First-principles data

At the PBEsol+D3(BJ) level, AlSiCN (space group P3m1, No. 156) (under biaxial strain of -3% in the (11-20) plane) shows a strain-induced change in total energy of 27.33 meV per atom and a mean in-plane normal stress in the tension-positive convention of -14.27 GPa. According to DFT (r2SCAN), Mg2SeS (space group P3m1, No. 156) (4:4 superlattice) has an isotropic average of the lattice thermal conductivity tensor at 300 K of 14.09 W m-1 K-1, an in-plane (⊥ c) lattice thermal conductivity at 300 K of 17.87 W m-1 K-1, a lattice thermal conductivity κ_L along c at 300 K of 6.522 W m-1 K-1 and a κ_l,avg (300 K, no isotope scattering) of 15.07 W m-1 K-1. According to PET-OMAD-S (machine-learned potential), hexagonal Be3N2 (under biaxial strain of +1.2% in the (0001) plane) has a volume per atom of 7 A^3/atom. When unstrained Be3N2 (Ia-3) is measured, the volume is 6.75 Å³/atom (diffraction). According to PET-OMat-S (machine-learned potential), In2GaSb3 (space group I-4m2, No. 119) has an elastic tensor component C44 of 26.53 GPa, a Poisson's ratio (Voigt–Reuss–Hill average) of 0.277, an empirical-model Hv of 2.932 GPa, a longitudinal sound speed in the polycrystalline material of 3.429 km/s, a transverse acoustic velocity v_T in polycrystalline form of 1.903 km/s and an elastic-constant Debye temperature T_D of 194.2 K.